{"compound": "monoclinic Mg₂CdHgTe₄", "space_group": "Pm", "system": "neutral Te(Hg) defect, supercell size: 32 atoms", "method": "GGA-PBEsol", "computed widest gap near the Fermi level [eV]": 0.696, "computed gap between filled and empty levels [eV]": 0.696}
{"compound": "paraelectric antimony sulfoiodide", "space_group": "Pnma", "system": "neutral v(S) defect, supercell size: 24 atoms", "experimental value": "undoped SbSI (paraelectric, Pnma): optical gap 1.95 eV (300 K, optical absorption edge)", "method": "PBE0@PBE", "computed widest gap near the Fermi level [eV]": 2.727, "computed gap between filled and empty levels [eV]": 2.727}
{"compound": "molybdenum disulfide", "system": "two-dimensional structure, with +1.2% equibiaxial strain applied in the sheet plane", "method": "non-SCC DFTB+LJ (tight binding)", "computed widest gap near the Fermi level [eV]": 2.185, "computed gap between filled and empty levels [eV]": 2.185}
{"compound": "trigonal Cd₂HgZnTe₄", "space_group": "P3m1", "system": "neutral Hg(Zn) defect, supercell size: 32 atoms", "method": "r²SCAN", "computed widest gap near the Fermi level [eV]": 0.548, "computed gap between filled and empty levels [eV]": 0.548}
{"compound": "CdI2-type nickel dioxide", "system": "Cu(Ni) defect, (0001)-oriented, in-plane biaxial strain of -0.5%, 1 of 9 sites doped", "method": "HSE", "remark": "doubtful", "computed widest gap near the Fermi level [eV]": 1.004}
{"compound": "greenockite (cadmium sulfide)", "system": "Zn(Cd) defect, 1 out of 18", "experimental value": "undoped CdS (P63mc): band gap 2.4 eV (bulk)", "method": "GGA-PBE", "computed widest gap near the Fermi level [eV]": 1.276, "computed gap between filled and empty levels [eV]": 1.276}
{"compound": "trigonal InGa₃Al₂N₆", "space_group": "P3m1", "method": "SCAN", "computed widest gap near the Fermi level [eV]": 1.276, "computed gap between filled and empty levels [eV]": 1.276}
{"compound": "B3 beryllium selenide", "system": "neutral v(Se) defect, supercell size: 54 atoms", "experimental value": "undoped BeSe (F-43m): band gap 4.0 eV", "method": "HSE06+D3(BJ)", "computed widest gap near the Fermi level [eV]": 2.710, "computed gap between filled and empty levels [eV]": 2.710}
{"compound": "trigonal Mo₂SSe₃", "space_group": "P3m1", "system": "neutral Se(Mo) defect (next to 3 S and 3 Se), supercell size: 24 atoms", "method": "PBE+D3(BJ)", "computed widest gap near the Fermi level [eV]": 0.342, "computed gap between filled and empty levels [eV]": 0.000}
{"compound": "stannite copper cadmium germanium selenide", "space_group": "I-42m", "system": "As(Se) defect, doped with 25% arsenic", "experimental value": "undoped Cu2CdGeSe4 (tetragonal stannite, I-42m): band gap 1.2 eV (single crystal, 300 K, optical absorption)", "method": "r²SCAN", "computed widest gap near the Fermi level [eV]": 0.220, "computed gap between filled and empty levels [eV]": 0.000}
{"compound": "β-silicon nitride", "system": "C(N) defect (site 1 of 2), 1 out of 24", "experimental value": "undoped Si3N4 (amorphous): band gap 5.0 eV (stoichiometric)", "method": "HSE", "computed widest gap near the Fermi level [eV]": 2.743, "computed gap between filled and empty levels [eV]": 2.459, "net spin moment of the cell [μB]": 1, "largest spin moment on one atom [μB]": 0.379}
{"compound": "rhombohedral LiAgCl₂", "space_group": "R-3m", "system": "neutral Clᵢ defect, supercell size: 28 atoms", "method": "PW91", "computed widest gap near the Fermi level [eV]": 2.792, "computed gap between filled and empty levels [eV]": 0.000}
{"compound": "HfGeTi2O8", "space_group": "P3", "system": "N substituting for O (next to 1 Hf and 1 Ti), 12.5% N", "method": "PBEsol+U", "computed widest gap near the Fermi level [eV]": 2.982}
{"compound": "wurtzite magnesium oxide", "space_group": "P6₃mc", "system": "neutral Cuᵢ defect, supercell size: 48 atoms", "experimental value": "undoped MgO (Fm-3m): band gap 7.8 eV", "method": "GGA-PBEsol", "computed widest gap near the Fermi level [eV]": 2.141, "computed gap between filled and empty levels [eV]": 0.000}
{"compound": "rhombohedral Ge₇Si₅", "space_group": "R3", "system": "As(Si) defect (site 1 of 5), 1 out of 10", "method": "r²SCAN", "computed widest gap near the Fermi level [eV]": 0.366, "computed gap between filled and empty levels [eV]": 0.000}
{"compound": "monoclinic H₂NiSO₅", "space_group": "C2/c", "method": "GGA-PBE", "computed widest gap near the Fermi level [eV]": 2.292, "computed gap between filled and empty levels [eV]": 1.336}
{"compound": "aluminum nitride", "system": "at a (0001) biaxial strain of +1%", "experimental value": "unstrained AlN (2H, P63mc): band gap 6.2 eV (300 K)", "method": "HSE06+D3(BJ)-ATM", "computed widest gap near the Fermi level [eV]": 5.372, "computed gap between filled and empty levels [eV]": 5.372}
{"compound": "trigonal Cd₂ZnS₂Se", "space_group": "P3m1", "system": "As(S) defect (next to 3 Cd and 1 Zn), doped with 12.5% arsenic", "method": "GGA-PBE", "remark": "doubtful: the moment doesn't fit the electron count, so bands are partly filled on this k-mesh", "computed widest gap near the Fermi level [eV]": 0.522, "computed gap between filled and empty levels [eV]": 0.000}
{"compound": "WO3", "space_group": "P-421m", "system": "neutral W vacancy, 32-atom cell", "experimental value": "undoped WO3 (P21/c): band gap 2.7 eV", "method": "HSE06@PBE", "remark": "doubtful", "computed widest gap near the Fermi level [eV]": 1.800}
{"compound": "ScAlN2", "space_group": "P-4m2", "method": "r2SCANh", "computed widest gap near the Fermi level [eV]": 3.340, "computed gap between filled and empty levels [eV]": 3.340}
{"compound": "HfZrS4", "system": "neutral Hf-on-Zr antisite in a sheet, 36-atom cell", "method": "HSE", "computed widest gap near the Fermi level [eV]": 1.918, "computed gap between filled and empty levels [eV]": 1.918}
{"compound": "monoclinic SnSiO₄", "space_group": "P2₁", "method": "HSE06@PBE", "computed widest gap near the Fermi level [eV]": 4.502, "computed gap between filled and empty levels [eV]": 4.502}
{"compound": "Ge3SiO8", "space_group": "C2/m", "system": "Bi substituting for Ge (site 2 of 2), 16.7% Bi", "method": "r²SCAN", "remark": "doubtful", "computed widest gap near the Fermi level [eV]": 0.693}
{"compound": "CuPt-ordered Ga₂PAs", "space_group": "R3m", "system": "neutral As(Ga) defect (next to 3 As and 1 P), supercell size: 28 atoms", "experimental value": "undoped Ga2PAs (alloy, F-43m): band gap 2.0 eV (300 K)", "method": "GGA-PBE", "computed widest gap near the Fermi level [eV]": 0.281, "computed gap between filled and empty levels [eV]": 0.094}
{"compound": "trigonal cadmium telluride", "space_group": "P3m1", "system": "neutral v(Cd) defect, supercell size: 36 atoms", "experimental value": "undoped CdTe (F-43m): band gap 1.49 eV (300 K)", "method": "GGA-PBEsol", "computed widest gap near the Fermi level [eV]": 0.754, "computed gap between filled and empty levels [eV]": 0.000}
{"compound": "orthorhombic ZrGe₃Si₂N₈", "space_group": "Imm2", "system": "Bi(Ge) defect (6-fold site), 1 out of 6", "method": "LDA", "computed widest gap near the Fermi level [eV]": 0.461, "computed gap between filled and empty levels [eV]": 0.000}
{"compound": "trigonal Se", "space_group": "P3121", "experimental value": "band gap 1.8 eV (298 K)", "method": "r2SCAN+D4", "computed widest gap near the Fermi level [eV]": 1.117, "computed gap between filled and empty levels [eV]": 1.117}
{"compound": "4H-tin disulfide", "system": "P(S) defect (site 2 of 2), 1 out of 16", "experimental value": "undoped SnS2 (4-layer polytype, P63mc): band gap 2.22 eV (optical absorption)", "method": "RPBE+D3", "remark": "doubtful", "computed widest gap near the Fermi level [eV]": 0.318}
{"compound": "monoclinic Li₂H₂SeO₅", "space_group": "P2₁", "system": "N(O) defect (site 3 of 5), doped with 5% nitrogen", "method": "WC", "computed widest gap near the Fermi level [eV]": 2.512, "computed gap between filled and empty levels [eV]": 0.894}
{"compound": "orthorhombic WMo₃S₈", "space_group": "Pmm2", "method": "PBE0@PBE", "computed widest gap near the Fermi level [eV]": 2.081, "computed gap between filled and empty levels [eV]": 2.081}
{"compound": "HfZr2S6", "space_group": "P-3m1", "system": "Bi substituting for Hf, 1 in 4", "method": "HSE03", "remark": "doubtful: the moment doesn't fit the electron count, so bands are partly filled on this k-mesh", "computed widest gap near the Fermi level [eV]": 1.028, "computed gap between filled and empty levels [eV]": 0.000, "net spin moment of the cell [μB]": 0.502, "largest spin moment on one atom [μB]": 0.042}
{"compound": "rhombohedral KRb₃Se₂Br₆Cl₆", "space_group": "R3m", "system": "Pt(Se) defect (site 2 of 2), 1 out of 4", "method": "GGA-PBE", "computed widest gap near the Fermi level [eV]": 1.614, "computed gap between filled and empty levels [eV]": 1.614}